When KSbF6 in Fm-3m is calculated with MACE-MPA-0 (machine-learned potential), the mean atomic volume is 24.9 Å^3/atom. When TaSe2 (P63/mmc) is measured, the volume is 21.58 Å³/atom (diffraction). When 1T-TaSe2 is calculated with rVV10, the mean atomic volume is 23.0 Å^3/atom. When the (11-20) surface of NiPtBi2 in P-3m1 (4.3 Å film) is calculated with PBEsol, the γ_surf is 0.62 J m⁻². When neutral hydrogen at an interstitial site (H(i)) in Mg3Cd2ZnS6 in P3m1 (periodic cell with 48 atoms) is calculated with DD-r²SCANH (remark: doubtful), the total spin moment ms of the cell is 0.500 Bohr magnetons and the largest local spin magnetic moment μ_spin is 0.105 Bohr magnetons. When cadmium incorporated on the indium sublattice (Cd(In)) in ZrRhNiIn in F-43m (site fraction 1/8) is calculated with LDA (remark: doubtful: it includes the strain energy of another functional's geometry), the substitutional energy is 0.37 eV. We ran TASK on an isolated sheet of Bi2PoSe2 in R3m (1L) and found that its electron band mass is 0.12 m_e. When germanium incorporated on the gallium sublattice (Ge(Ga)) (site 1 of 2) in In5Ga2As7 in Cm (site fraction 1/6) is calculated with PBEsol (remark: doubtful), the substitutional energy is 0.84 eV. When the (11-20) surface plane of TaSnSe2 in P-6m2 (t_film = 6.8 Å) is calculated with r2SCAN, the average DOS within approximately ±0.2 eV of the Fermi level is 0.348 states/eV per atom. We ran LDA on germanium incorporated on the indium sublattice (Ge(In)) in AuCu4In in F-43m (site fraction 1/4) (remark: doubtful: it includes the strain energy of another functional's geometry) and found that its substitutional energy is 0.71 eV. When the (10-10) surface plane of Sc2BiSe in R-3m (t_film = 3.4 Å) is calculated with r²SCAN+D3(BJ), the work function Φ is 4.02 eV. We ran LDA on Nb4BC7 in P-6m2 (remark: doubtful: it includes the strain energy of another functional's geometry) and found that its ΔE_mix vs. P63/mmc NbB2 and P63/mmc NbC2 is -67.11 meV/atom. We ran r2SCAN on a neutral calcium antisite on the bismuth site (Ca(Bi)) in CaIn2Bi in P4/mmm (periodic cell with 32 atoms) and found that its average DOS within approximately ±0.4 eV of the Fermi level is 0.428 states/eV per atom. We ran r²SCAN+SOC on a neutral Hf vacancy in HfTa5C6 in P-3m1 (48-atom cell) and found that its average DOS within approximately ±0.4 eV of the Fermi level is 0.278 states/eV per atom. When gold incorporated on the magnesium sublattice (Au(Mg)) (site 2 of 2) in MgS in Pmmn (site fraction 1/24) is calculated with LDA, the total spin moment ms of the cell is 0.999 Bohr magnetons and the largest local spin magnetic moment μ_spin is 0.282 Bohr magnetons. When a neutral Al vacancy (12-fold site) in LuFe4Al8 in I4/mmm (26-atom cell) is calculated with vdW-DF2, the average DOS within approximately ±0.4 eV of the Fermi level is 0.661 states/eV per atom, the spin polarization near the Fermi level is -17.09 %, the total spin moment ms of the cell is 9.412 Bohr magnetons and the largest local spin magnetic moment μ_spin is 1.313 Bohr magnetons. In the lab, Li2O (Fm-3m) shows a band gap of 8.0 eV (single crystal). We ran PBEsol+SOC on antifluorite Li2O and found that its calculated widest gap in the density of states around EF is 4.885 eV and its calculated E_LUMO − E_HOMO is 4.885 eV.